Calculated properties

Calculations on tetragonal Pb₂DyNa (P4/mmm) with PBEsol, Reuss's bound at 300 K yield a Reuss bulk modulus at 300 K by PBEsol of 43 GPa. Calculations on rhombohedral Y₅S₄ (R-3m) with PBEsol, Reuss's bound at 300 K yield a Reuss bulk modulus at 300 K by PBEsol of 82 GPa. With PBEsol, Reuss's bound at 300 K, we obtain for Y2PSe (I41/amd) a Reuss bulk modulus at 300 K by PBEsol of 86 GPa. Calculations on tetragonal Ta₄N₅ (I4/m) with PBEsol, Reuss's bound at 300 K yield a Reuss bulk modulus at 300 K by PBEsol of 301.5 GPa. Calculations on NbWB2 (Amm2) with PBEsol, Reuss's bound at 300 K yield a Reuss bulk modulus at 300 K by PBEsol of 308 GPa. Calculations on half-Heusler BiRhZr with PBEsol, Reuss's bound at 300 K yield a Reuss bulk modulus at 300 K by PBEsol of 133 GPa. With PBEsol, Reuss's bound at 300 K, we obtain for cubic Tc₂ZrPa (Fm-3m) a Reuss bulk modulus at 300 K by PBEsol of 174 GPa. With PBEsol, Reuss's bound at 300 K, we obtain for SrB2C6 (P6/mmm) a Reuss bulk modulus at 300 K by PBEsol of 97.3 GPa. With PBEsol, Reuss's bound at 300 K, we obtain for TaW2 (P-3m1) a Reuss bulk modulus at 300 K by PBEsol of 278 GPa. Calculations on tetragonal AlP (aluminum phosphide) (P4₂/mnm) with PBEsol, Reuss's bound at 300 K yield a Reuss bulk modulus at 300 K by PBEsol of 77 GPa. In the lab, AlP (F-43m) shows a bulk modulus of 95 GPa. Calculations on cubic Zr₂LiS₄ (Fd-3m) with PBEsol, Reuss's bound at 300 K yield a Reuss bulk modulus at 300 K by PBEsol of 59.3 GPa. Calculations on AlB2-type TaB2 (P6/mmm) with PBEsol, Reuss's bound at 300 K yield a Reuss bulk modulus at 300 K by PBEsol of 306 GPa. When it is measured, the bulk modulus is 336.3 GPa (AlB2-type hexagonal, powder, equation of state from high-pressure X-ray diffraction). With PBEsol, Reuss's bound at 300 K, we obtain for tetragonal In₄ZnSb₅ (I-4) a Reuss bulk modulus at 300 K by PBEsol of 43 GPa. Calculations on tetragonal Ru₂LaP₂ (I4/mmm) with PBEsol, Reuss's bound at 300 K yield a Reuss bulk modulus at 300 K by PBEsol of 103.9 GPa. Experimentally, it has a bulk modulus of 105 GPa (ThCr2Si2-type tetragonal (uncollapsed), single crystal, high-pressure single-crystal x-ray diffraction). With PBEsol, Reuss's bound at 300 K, we obtain for hexagonal AlCuLi (P-62m) a Reuss bulk modulus at 300 K by PBEsol of 68 GPa. Calculations on tetragonal HfSiO₄ (hafnium silicate) (I4₁/amd) with PBEsol, Reuss's bound at 300 K yield a Reuss bulk modulus at 300 K by PBEsol of 220 GPa. Calculations on ZrBeP (P63/mmc) with PBEsol, Reuss's bound at 300 K yield a Reuss bulk modulus at 300 K by PBEsol of 148.6 GPa. With PBEsol, Reuss's bound at 300 K, we obtain for PaHfMo2 (Fm-3m) a Reuss bulk modulus at 300 K by PBEsol of 162 GPa. Calculations on BaPd4Ge12 (Im-3) with PBEsol, Reuss's bound at 300 K yield a Reuss bulk modulus at 300 K by PBEsol of 94.3 GPa. With PBEsol, Reuss's bound at 300 K, we obtain for Ca2Pt3Si5 (Ibam) a Reuss bulk modulus at 300 K by PBEsol of 126.2 GPa. Calculations on tetragonal TaZr (P4/nmm) with PBEsol, Reuss's bound at 300 K yield a Reuss bulk modulus at 300 K by PBEsol of 126 GPa. With PBEsol, Reuss's bound at 300 K, we obtain for La4Ge3 (I-43d) a Reuss bulk modulus at 300 K by PBEsol of 52.2 GPa. Calculations on rhombohedral Cu₃RhYb₂ (R-3m) with PBEsol, Reuss's bound at 300 K yield a Reuss bulk modulus at 300 K by PBEsol of 102 GPa. Calculations on orthorhombic Al₄Tb (Imma) with PBEsol, Reuss's bound at 300 K yield a Reuss bulk modulus at 300 K by PBEsol of 76 GPa.